Computed values

| crystal | space group | case | theory | remark | result | experiment |
|---|---|---|---|---|---|---|
| Cu2CN2 | I4/mmm | -0.75% (100) biaxial strain | vdW-DF-cx | - | strain energy 0.240 meV per atom; mean in-plane normal stress in the tension-positive convention -0.654 GPa | - |
| TaN (tantalum mononitride) | P63/mmc | - | PBEsol | - | ΔEf -1.17 eV/atom | TaN (hexagonal): formation enthalpy -252.5 kJ/mol |
| MnCd3O4 | P4/mmm | - | MACE-MPA-0 (machine-learned potential) | - | Voigt–Reuss–Hill shear modulus 46.25 GPa; E_VRH 124.3 GPa; polycrystalline Poisson's ratio ν (Hill average) 0.343; longitudinal wave velocity of the polycrystalline aggregate 5.191 km/s; S-wave velocity of the polycrystalline material 2.535 km/s; elastic-constant Debye temperature TD 359.1 K | - |
| MgCdHF3 | Cmcm | at 3 GPa | PBEsol | - | calculated electronic band gap 4.30 eV | - |
| PbCl2-type thorium(IV) sulfide | - | - | HSE06 | - | calculated smallest valence-to-conduction band gap at the same k-point 1.859 eV | - |
| Cs2Pb2Cl3Br3 | P-4m2 | - | PBEsol+D3 | doubtful: it includes the strain energy of another functional's geometry | energy per atom referenced to the Pmmm atomic arrangement 5.918 meV per atom | - |
| CuPb2Sn2 | Ccc2 | - | PBEsol | - | volume 25.0 Å³/atom | - |
| InMnO3 | P63/mmc | spins alternating (0001) planes | PBEsol | - | ρ_calc 6.309 g/cm³; average nearest-neighbor distance ⟨dNN⟩ 1.972 Å | - |
| marcasite-type osmium diantimonide | - | +2% uniaxial strain parallel to [100] | PBEsol | - | lowest optical-branch frequency at the BZ center (negative for an imaginary mode) 91.11 1/cm | - |
| TiMn2B6 | R-3m | - | PBEsol | - | magnetization M 0.35 μB per atom | - |
| MgZn2Se3 | P3m1 | - | LDA | - | stiffness matrix element C13 36.56 GPa; stiffness matrix element C33 112.3 GPa; stiffness matrix element C44 18.89 GPa | - |
| MgInP2C2 | Pmm2 | - | PET-OMAD-S (machine-learned potential) | - | ΔEf 0.36 eV/atom | - |
| V2CSi | R-3m | keeping the Nb2CSi lattice | PBEsol | - | lowest optical-branch frequency at the BZ center (negative for an imaginary mode) 83.07 1/cm | - |
| Zr2CN | R-3m | -0.75% (0001) biaxial strain | PBE+SOC | - | density of electronic states g(E) within roughly 0.2 eV on either side of the Fermi level 0.248 states/eV per atom; average band velocity magnitude at EF 8.088 10⁵ m/s | - |
| cuprite dicopper oxide | - | - | rigid-ion Morse (force field) | - | volume 13.0 Å³/atom | volume 12.96 Å³/atom (diffraction) |
| Ga2SeS | - | 2D sheet, ε_biax = -1% in plane | LDA | doubtful | ionisation energy 6.22 eV | - |